First-principles data

| compound | symmetry | system | functional | remark | volume [A^3/atom] | observed |
|---|---|---|---|---|---|---|
| AlGa₅N₆ | R3 | - | PET-OMAD-S (machine-learned potential) | - | 11.2 | - |
| ordered In₁.₅Ga₀.₅NSb | C2/m | - | PET-OMat-S (machine-learned potential) | - | 21.1 | - |
| NaInP2Se3S3 | P1 | - | HSE06+D3 | - | 24.4 | - |
| MgPb3Se3Te | R3m | - | mBEEF | - | 33.7 | - |
| BaInP | P3m1 | - | PET-OMat-S (machine-learned potential) | - | 32.4 | - |
| TlCoCl₃ | P6₃/mmc | (10-10)-plane biaxial strain: -2.4% | PBEsol | - | 22.0 | - |
| ordered Ti₀.₅Zr₀.₅WN₂ | Amm2 | - | PET-OMAD-S (machine-learned potential) | - | 10.3 | - |
| Ge₂C | I-4m2 | - | r2SCAN | - | 15.1 | - |
| Ta₂NbPd | P4/mmm | - | r2SCAN-L | - | 17.3 | - |
| La₃In₂ | I4/mmm | - | r2SCAN | doubtful: it relaxed to a cell whose proportions differ from the given one's by over 8% | 32.0 | - |
| VNi₂Zn | P4/mmm | - | r2SCAN | - | 11.6 | - |
| Ba2YAgO4 | P4/mmm | - | vdW-DF3-opt1 | - | 19.9 | - |
| CsKLi₂ZrTe₄ | P2 | - | PET-OMAD-S (machine-learned potential) | - | 35.2 | - |
| AgAlTe2 | R-3m | - | r2SCAN+D3(BJ)-ATM | - | 29.5 | AgAlTe2 (I-42d): volume = 29.31 Å³/atom (diffraction) |
| ScAl₅N₆ | P31m | - | PBEsol | - | 11.0 | - |
| ordered In₀.₂₅Ga₀.₂₅Al₀.₅N | R-3m | at 5 gigapascals | r2SCAN | - | 9.4 | - |
| BaZn₂Bi₂ | Fmmm | - | MACE-MPA-0 (machine-learned potential) | - | 29.1 | - |
| Li₂TlBiO₄ | I-42m | - | HISS+SOC | - | 13.0 | - |
| Sr₂V₂O₇ | C2/m | - | r2SCAN | - | 16.4 | Sr2V2O7 (P41): volume = 14.50 Å³/atom (diffraction) |
| ordered PbS₀.₆Se₀.₄ | R-3m | uniaxial strain ∥ [0001]: -4.5% | r2SCAN | - | 27.4 | - |
| SrAg2Zn | R-3m | - | HSE06 | - | 25.1 | - |
| LaGeAl | P-6m2 | - | HSE06 | - | 23.4 | LaGeAl (I41md): volume = 23.23 Å³/atom (diffraction) |
| Cu₂Sb | P6₃/mmc | - | r2SCAN | - | 16.7 | Cu2Sb (P4/nmm): volume = 16.28 Å³/atom (diffraction) |
| Si₄SeS₅O₂ | P1 | - | r2SCAN | - | 21.1 | - |
| ordered Mg₀.₄Cd₀.₄Hg₀.₂Te | R3m | (0001)-plane biaxial strain: -3.6% | PET-OMat-S (machine-learned potential) | - | 34.2 | - |
| Rb₂TiCl₄Br₂ | I4/mmm | (001)-plane biaxial strain: +2.4% | PBEsol | - | 29.2 | - |
| L21 TaNi₂Al | - | - | HSE06 | - | 13.1 | - |
| ordered Sn₀.₇₅Ge₀.₂₅S₀.₅Se₁.₅ | P3m1 | uniaxial strain ∥ [1-100]: +1.2% | r2SCAN+D3(BJ)-ATM | - | 25.0 | - |
| SiC | P-6m2 | uniaxial strain ∥ [0001]: -2% | GFN1-xTB (tight binding) | - | 15.7 | unstrained SiC (R3m): volume = 10.33 Å³/atom (diffraction) |
| ordered In₀.₂₅Ga₀.₇₅Te₀.₇₅S₀.₂₅ | P3m1 | - | HSE06+D3 | - | 29.9 | - |
| WPtCu | P4/nmm | +2% biaxial strain in the (110) plane | r2SCAN-L | - | 14.7 | - |
| Sc3S4 | C2/m | - | r2SCAN | - | 20.2 | - |